Ca₂AlCrO₅ in Ima2, orthorhombic was studied in r2SCAN meta-GGA, where its largest atomic moment equals 2.31 μB, its magnetisation equals 0.00 T and its lead of parallel spins over the best other order equals -103 meV per magnetic atom. silver(II) fluorosulfate in P2₁/c, monoclinic was studied in r2SCAN+rVV10 (remark: the magnetic order is undecided), where its largest atomic moment equals 0.51 μB, its magnetisation equals 0.07 T and its lead of parallel spins over the best other order equals 1 meV per magnetic atom. Within r2SCAN meta-GGA, Sc2CuSi in P21/m is found to have a largest atomic moment of 0.20 μB, a magnetisation of 0.13 T, a size of the spin polarisation at Fermi level of 36 % and a lead of parallel spins over the best other order of 11 meV per magnetic atom. Within r2SCAN+rVV10, Ba₂Sr₆Ni in Fm3̄m, cubic (remark: the magnetic order is undecided) is found to have a largest atomic moment of 0.03 μB, a magnetisation of 0.01 T and a size of the spin polarisation at Fermi level of 2 %. Within rev-vdW-DF2, NdZnI in P3̄m1, trigonal (remark: 4f moments left out; the magnetic order is undecided) is found to have a largest atomic moment of 0.10 μB, a magnetisation of 0.04 T and a size of the spin polarisation at Fermi level of 34 %. Zn₁₁SnMo₁₂O₄₈ in C2, monoclinic was studied in r2SCANh, where its largest atomic moment equals 0.41 μB, its magnetisation equals 0.00 T and its lead of parallel spins over the best other order equals -2 meV per magnetic atom. Within r2SCAN meta-GGA, Ba₆Ca₂Ru₃TaO₁₈ in P3m1, trigonal is found to have a largest atomic moment of 1.45 μB, a magnetisation of 0.00 T and a lead of parallel spins over the best other order of -41 meV per magnetic atom. When CaCr2O4 (Pnma) is measured, the ordered moment is 2.88 μB (for Cr, 1.5 K, neutron powder diffraction). calcium chromite spinel was studied in r2SCAN+U, where its largest atomic moment equals 2.50 μB, its magnetisation equals 0.85 T and its lead of parallel spins over the best other order equals 2 meV per magnetic atom. Within r2SCAN meta-GGA, Y₈Ni₈RuBi₇ in F4̄3m, cubic is found to have a largest atomic moment of 0.92 μB, a magnetisation of 0.00 T and a lead of parallel spins over the best other order of -6 meV per magnetic atom. CaLaCo₄As₄ in P4/mmm, tetragonal was studied in DFT (PBEsol) (remark: the magnetic order is undecided), where its largest atomic moment equals 0.63 μB, its magnetisation equals 0.19 T, its size of the spin polarisation at Fermi level equals 14 % and its lead of parallel spins over the best other order equals 3 meV per magnetic atom. Within r2SCAN meta-GGA, Sc₆Cu₂O in C2/m, monoclinic (remark: the magnetic order is undecided) is found to have a largest atomic moment of 0.17 μB, a magnetisation of 0.08 T and a size of the spin polarisation at Fermi level of 11 %. Within r2SCAN+rVV10, La₄Bi₂Te in I4/mmm, tetragonal (remark: the magnetic order is undecided) is found to have a largest atomic moment of 0.15 μB, a magnetisation of 0.01 T, a size of the spin polarisation at Fermi level of 8 % and a lead of parallel spins over the best other order of 1 meV per magnetic atom. Tc₃Mn₄Ga₂ in P1̄, triclinic was studied in r2SCAN meta-GGA, where its largest atomic moment equals 3.48 μB, its magnetisation equals 0.00 T, its size of the spin polarisation at Fermi level equals 0.00 % and its lead of parallel spins over the best other order equals -209 meV per magnetic atom. Within r2SCAN meta-GGA, Ca₅Ge₃H in I4/mcm, tetragonal is found to have a largest atomic moment of 0.10 μB, a magnetisation of 0.05 T, a size of the spin polarisation at Fermi level of 42 % and a lead of parallel spins over the best other order of 7 meV per magnetic atom. Within r2SCAN meta-GGA, Fe₃PdSb₈ in P2/m, monoclinic (remark: the magnetic order is undecided) is found to have a largest atomic moment of 2.02 μB, a magnetisation of 0.00 T, a size of the spin polarisation at Fermi level of 0.00 % and a lead of parallel spins over the best other order of -19 meV per magnetic atom. Within r2SCAN meta-GGA, Mn2RuGe5 in P-4n2 is found to have a largest atomic moment of 3.17 μB, a magnetisation of 0.07 T, a size of the spin polarisation at Fermi level of 8 % and a lead of parallel spins over the best other order of -171 meV per magnetic atom. Measurements on LaMn2Si2 (I4/mmm) find an ordered moment of 2.74 μB (for Mn, 4.2 K, neutron powder diffraction) and a saturation moment per atom of 0.616 μB (ThCr2Si2 type, powder, 4.2 K, at 20 kOe, Faraday method). Within r2SCAN meta-GGA, LaMn₂Si₂ in I4/mmm, tetragonal is found to have a largest atomic moment of 3.54 μB, a magnetisation of 0.00 T, a size of the spin polarisation at Fermi level of 0.00 % and a lead of parallel spins over the best other order of -127 meV per magnetic atom. TiTa₃Nb₂ in Cmmm, orthorhombic was studied in r2SCAN meta-GGA, where its largest atomic moment equals 0.67 μB, its magnetisation equals 0.00 T, its size of the spin polarisation at Fermi level equals 0.00 % and its lead of parallel spins over the best other order equals -12 meV per magnetic atom. Within r2SCAN meta-GGA, MgTi₃Co₄ in R3̄m, rhombohedral is found to have a largest atomic moment of 1.20 μB, a magnetisation of 0.22 T, a size of the spin polarisation at Fermi level of 88 % and a lead of parallel spins over the best other order of 39 meV per magnetic atom. Within r2SCAN meta-GGA, Fe6Ga5 in C2/m is found to have a largest atomic moment of 2.74 μB, a magnetisation of 1.20 T, a size of the spin polarisation at Fermi level of 42 % and a lead of parallel spins over the best other order of 83 meV per magnetic atom. Hg₃Cd₈RuTe₁₂ in P1, triclinic was studied in r2SCAN+rVV10, where its largest atomic moment equals 1.33 μB, its magnetisation equals 0.03 T and its lead of parallel spins over the best other order equals 10 meV per magnetic atom. MgMn₅O₈ in I4̄m2, tetragonal was studied in r2SCAN+U (remark: the magnetic order is undecided), where its largest atomic moment equals 4.01 μB, its magnetisation equals 0.37 T and its lead of parallel spins over the best other order equals -43 meV per magnetic atom. NdPa₂O₆ in P3̄m1, trigonal was studied in HSE06 hybrid DFT (remark: 4f moments left out; the magnetic order is undecided), where its largest atomic moment equals 0.71 μB and its magnetisation equals 0.09 T. TcBe3 in P4/mmm was studied in r2SCAN meta-GGA (remark: the magnetic order is undecided), where its largest atomic moment equals 0.28 μB, its magnetisation equals 0.00 T, its size of the spin polarisation at Fermi level equals 0.00 % and its lead of parallel spins over the best other order equals -3 meV per magnetic atom. As measured, FePt (CuAuI type, P4/mmm) has an ordered moment of 2.8 μB (for Fe, 300 K, atomically ordered). As measured, FePt (L1_0, P4/mmm) has a saturation magnetisation of 1.433 T (approximate). Within r2SCAN meta-GGA, iron platinum in R3̄m, rhombohedral is found to have a largest atomic moment of 3.18 μB, a magnetisation of 1.40 T, a size of the spin polarisation at Fermi level of 59 % and a lead of parallel spins over the best other order of 39 meV per magnetic atom. Within r2SCAN meta-GGA, Cr₇ReN₁₆ in P6̄m2, hexagonal (remark: the magnetic order is undecided) is found to have a largest atomic moment of 0.82 μB, a magnetisation of 0.06 T and a lead of parallel spins over the best other order of -9 meV per magnetic atom. AgMnBr₄ in P2₁/c, monoclinic was studied in r2SCAN+rVV10, where its largest atomic moment equals 3.82 μB, its magnetisation equals 0.00 T and its lead of parallel spins over the best other order equals -8 meV per magnetic atom. Within r2SCAN meta-GGA, Gd₂PdSb₄ in P4̄m2, tetragonal is found to have a largest atomic moment of 7.11 μB, a magnetisation of 0.00 T, a size of the spin polarisation at Fermi level of 0.00 % and a lead of parallel spins over the best other order of -14 meV per magnetic atom. Ca₅MnO₆ in C2/m, monoclinic was studied in HSE06 hybrid DFT (remark: the magnetic order is undecided), where its largest atomic moment equals 4.36 μB and its lead of parallel spins over the best other order equals 0.0 meV per magnetic atom. As measured, Mn3Ge (I4/mmm) has an ordered moment of 1.9 μB (D0_22, for Mn, 298 K, composition Mn3.4Ge, site II) and a saturation magnetisation of 0.09 T (D0_22, 298 K). Within r2SCAN meta-GGA, tetragonal Mn3Ge in I4/mmm is found to have a largest atomic moment of 3.60 μB, a magnetisation of 0.27 T, a size of the spin polarisation at Fermi level of 57 % and a lead of parallel spins over the best other order of -153 meV per magnetic atom. Within r2SCAN+U, ScV₂O₆ in C2/m, monoclinic (remark: the magnetic order is undecided) is found to have a largest atomic moment of 0.73 μB, a magnetisation of 0.12 T and a lead of parallel spins over the best other order of 0.0 meV per magnetic atom. Within r2SCAN meta-GGA, Ti₈Nb₂CrSb₅ in I422, tetragonal is found to have a largest atomic moment of 2.62 μB, a magnetisation of 0.00 T, a size of the spin polarisation at Fermi level of 0.00 % and a lead of parallel spins over the best other order of -53 meV per magnetic atom.